Computed values

Task: estimate the HSE06 result for SrHfO3 (Cmcm) (-1% uniaxial strain along [100]).
Answer: lattice constant a 5.863 Å, lattice constant b 12.40 Å, lattice constant c 5.718 Å, density 5.020 g/cm³, mean distance to the nearest neighbour 2.036 Å and shortest distance from O to its first shell of neighbours 1.858 Å
As measured, unstrained SrHfO3 (perovskite) has a density of 7.74 g/cm³ (from unit-cell volume).

Task: estimate the WC result for BaLiSeF (P4/nmm) (remark: without LO-TO splitting).
Answer: highest zone-center phonon frequency 403 cm⁻¹

Task: estimate the PET-OMAD-S (machine-learned potential) result for Rb3KMg2Pb2 (Pm) (remark: without LO-TO splitting).
Answer: highest zone-center phonon frequency 278 cm⁻¹

Task: estimate the r²SCAN result for VOF2 (C2/c).
Answer: lattice constant a 8.488 Å, lattice constant b 5.147 Å, lattice constant c 5.321 Å, density 3.660 g/cm³, mean distance to the nearest neighbour 1.865 Å and β of the conventional cell 125.0 °
When VOF2 (phase not stated) is measured, the density is 3.396 g/cm³ (293 K, pycnometry).

Task: estimate the PBEsol result for VMnIrAu (Pmmm) (remark: doubtful).
Answer: calculated band gap 0.0 eV

Task: estimate the HSE06+D3(BJ) result for TiSTe (P3m1) (on the lattice of HfSTe).
Answer: calculated smallest direct gap 0.473 eV

Task: estimate the PBEsol result for CoIn8 (P-62m) (-1.5% biaxial strain in the (0001) plane) (remark: doubtful).
Answer: energy relative to the unstrained cell 1.723 meV/atom

Task: estimate the PET-MAD-S 1.6 (machine-learned potential) result for Ca3Ag3AsP2 (P-6) (remark: without LO-TO splitting).
Answer: highest zone-center phonon frequency 251 cm⁻¹

Q: What does PBEsol give for Sb6TeSe3 (Pm) (+3.6% biaxial strain in the (100) plane)?
A: The volume is 29 Å³ per atom.

Q: What does PBEsol+DMFT give for Fe2MoTe6 (C2/m) (remark: doubtful: the cells may differ in a second way, such as a distortion that only some of them made, so their differences needn't come from the stated change)?
A: The largest lasting moment of a d shell in the paramagnet is 0.345 μB.

Q: What does PBEsol give for TiWO5 (C2/c)?
A: The formation energy is -2.5 eV per atom.

Task: estimate the PBEsol result for Cu2HgSnS3Te (Cm) (+5.4% shear strain between [001] and [010]).
Answer: calculated band gap 0.0 eV

Task: estimate the rVV10 result for CdLa2MnO6 (R-3).
Answer: formation energy -2.7 eV per atom

Task: estimate the SevenNet-0 (machine-learned potential) result for Sr2TiPbO6 (R-3).
Answer: formation energy -2.4 eV per atom

Task: estimate the r²SCAN result for In2Sn5 (R-3m) (remark: doubtful).
Answer: density of states within about 0.2 eV of the Fermi level 0.423 states/eV per atom

Q: What does PBEsol give for Hf4CN3 (Cmmm) (on the lattice of Ti4CN3)?
A: The density of states within about 0.2 eV of the Fermi level is 0.219 states/eV per atom.

Q: What does HSE06+D3(BJ) give for CdSnZn2O4 (Imm2)?
A: The calculated band gap is 1.4 eV.

Task: estimate the r²SCAN result for thortveitite-type Mn2V2O7 (-1.6% biaxial strain in the (001) plane).
Answer: lowest optical phonon at the zone centre (negative if imaginary) 106.6 cm⁻¹

Task: estimate the PET-OMat-S (machine-learned potential) result for Hf2Ir3CuSi4 (P-4m2).
Answer: formation energy -0.7 eV per atom

Q: What does BLYP give for Co3Ge2 (R-3m)?
A: The net magnetic moment is 0.2 μB per atom.

Task: estimate the r²SCAN result for La3NbO7 (Pnma).
Answer: volume 15 Å³ per atom
In the lab, La3NbO7 (Pnma) shows a volume of 14.94 Å³/atom (diffraction).

Q: What does TM give for ZnIrF6 (R-3)?
A: The largest spin moment on one atom is 0.719 μB.

Q: What does rev-vdW-DF2 give for Ti2I5Br (Amm2) (+3% biaxial strain in the (001) plane)?
A: The volume is 35 Å³ per atom.

Q: What does r²SCAN give for cubic Laves phase TiCr2?
A: The lattice constant a is 6.808 Å, the density is 6.394 g/cm³, the mean distance to the nearest neighbour is 2.545 Å, the shortest distance from Cr to its first shell of neighbours is 2.407 Å and the longest distance from Cr to its first shell of neighbours is 2.407 Å.
Measurements on it find a = 6.993 Å (C15).

Q: What does PBEsol give for Hf4BO3 (Pm-3m) (on the lattice of Hf4BN3)?
A: The Poisson's ratio (Hill average) is 0.311, the longitudinal speed of sound in a polycrystal is 5.047 km/s, the transverse speed of sound in a polycrystal is 2.642 km/s and the elastic Debye temperature is 386.1 K.

Q: What does rVV10 give for CaB2Te4 (I4/m) (remark: doubtful: it includes the strain energy of another functional's geometry)?
A: The formation energy is -0.1 eV per atom.

Task: estimate the PBEsol result for Ta3VRh2 (Fmm2).
Answer: lowest optical phonon at the zone centre (negative if imaginary) 94.50 cm⁻¹

Q: What does AK13 give for β-SnSe (Cmcm)?
A: The hole mass (harmonic mean over directions) is 0.158 m_e.
Experimentally, SnSe (orthorhombic, Pnma) has a hole mass of 0.15 m_e (density-of-states).

Q: What does HSE06+D3(BJ) give for C20H20F6O4PS12 (P-1) (+1.5% uniaxial strain along [010])?
A: The calculated band gap is 0.0 eV.

Q: What does LDA give for Ruddlesden–Popper K2SrTa2O7?
A: The calculated smallest direct gap is 2.410 eV.

Task: estimate the MACE-MPA-0+D3(BJ) (machine-learned potential) result for SrCu2GeO4 (P3221) (remark: without LO-TO splitting).
Answer: highest zone-center phonon frequency 639 cm⁻¹

Task: estimate the r²SCAN result for CsMnO2 (Fd-3m).
Answer: calculated band gap 0.0 eV